DFT results

Crystal & Space group & experimental value & Functional & Formation energy [eV/atom] \\
\hline
Hf2Sb3Te & Cm & - & r2SCAN+rVV10 & -0.6 \\
ordered In0.75Al0.25N & Pmn2_1 & - & r²SCAN & -0.5 \\
K2MnTe2 & Ibam & - & r²SCAN & -1.1 \\
SnV8 & I4/mmm & - & r2SCAN+rVV10 & 0.0 \\
ordered Hf0.2Ti0.8Se2 & C2/m & - & r2SCAN+D4 & -1.3 \\
F6MgW & R-3 & - & r²SCAN & -3.1 \\
SSc2Zn & Cmcm & - & r²SCAN & -1.2 \\
Dy2Se2Te & Pnma & - & r2SCAN+rVV10 & -2.0 \\
ScYZn & P4/nmm & - & GGA-PBEsol & -0.2 \\
Sr2Cu3Ga5 & Ibam & - & r²SCAN & -0.4 \\
Al2Mg3O12Si3 garnet & - & formation enthalpy = -6286.5 kJ/mol, or -3.2578 eV/atom (pyrope, 298.15 K) & r²SCAN & -3.1 \\
FMnPSr & P4/nmm & - & r²SCAN & -2.3 \\
Ni11O26V6 & P-1 & - & r2SCAN+U & -1.8 \\
MnO3Sc & P2_1/c & - & r²SCAN & -2.9 \\
O6Sr3W & P2_1/c & - & r²SCAN & -3.0 \\
As2CaZr & I4_1/amd & - & r²SCAN & -1.3 \\
AsKMgO4 & Pna2_1 & - & r²SCAN & -2.1 \\
Be3Te4Zn & P-43m & - & r2SCAN+rVV10 & -0.5 \\
Zn4Te3Se & R3m & - & HSE & -0.7 \\
BS3Sc4 & Cmmm & - & r²SCAN & -1.8 \\
Cd2SiTe4 & I-42m & - & vdW-DF3-opt2 & -0.2 \\
CuLi2O2 & Immm & formation enthalpy = -778.2 kJ/mol (powder, 298 K, oxide melt drop solution calorimetry) & r²SCAN & -1.6 \\
SrW2O6 & C2/m & - & HSE & -2.4 \\
C2O6Ti & Pa-3 & - & HSE & -1.9 \\
C4NbTi3 & R-3m & - & r2SCAN+rVV10 & -0.9 \\
N2Nb3 & Immm & - & rev-vdW-DF2 & -1.1 \\
GeSc5Te4 & R-3m & - & r2SCAN+rVV10 & -1.3 \\
Cu2MgS4Si & Pmn2_1 & - & r²SCAN & -0.9 \\
tetragonal spinel CoMn2O4 & - & - & r2SCAN+U & -1.8 \\
B2Ba2MgO6 & R-3m & - & r2SCAN+rVV10 & -3.1 \\
BaSe3Ta & P6_3/mmc & - & r²SCAN & -1.5 \\
Cu2O5W & C2/m & - & r2SCAN+U & -1.4 \\